Pb4As (space group I4/mmm), +3% shear strain between [100] and [001]
functional: LDA
density of states within about 0.2 eV of the Fermi level: 0.490 states/eV per atom
energy relative to the unstrained cell: 1.470 meV/atom
shear stress: 0.632 GPa

TaSnS3Te (space group P3m1)
functional: PBE+D3(BJ)
density of states within about 0.2 eV of the Fermi level: 0.479 states/eV per atom

TiMo (space group Cmmm), -1% equibiaxial strain in (001)
functional: revPBE
density of states within about 0.2 eV of the Fermi level: 1.274 states/eV per atom
mean Fermi velocity: 4.247 10⁵ m/s

S (space group Pbam)
functional: PBE+D3(BJ)
density of states within about 0.2 eV of the Fermi level: 0.430 states/eV per atom
mean Fermi velocity: 8.389 10⁵ m/s
energy relative to the P3221 structure: 224.9 meV/atom

L12 HfRh3, external pressure of 8 GPa
functional: r2SCAN
density of states within about 0.2 eV of the Fermi level: 0.752 states/eV per atom
mean Fermi velocity: 4.889 10⁵ m/s
melting point: 2557 K
lab value: HfRh3 (Pm-3m) at ambient pressure: melting point = 2278 K (quoted from Okamoto's review of the experimental Hf-Rh phase diagram)

SnHf3C2Ge2 (space group P3m1)
functional: PBE
density of states within about 0.2 eV of the Fermi level: 0.448 states/eV per atom

PdSb (space group P63/mmc), initialized in the wurtzite phase
functional: PBE
density of states within about 0.2 eV of the Fermi level: 0.676 states/eV per atom

Cu2AgSn (space group Fm-3m), [110]–[001] shear strain: +1.5%
functional: PBEsol
density of states within about 0.2 eV of the Fermi level: 0.214 states/eV per atom
mean Fermi velocity: 12.38 10⁵ m/s
energy relative to the unstrained cell: 0.637 meV/atom
shear stress: 0.904 GPa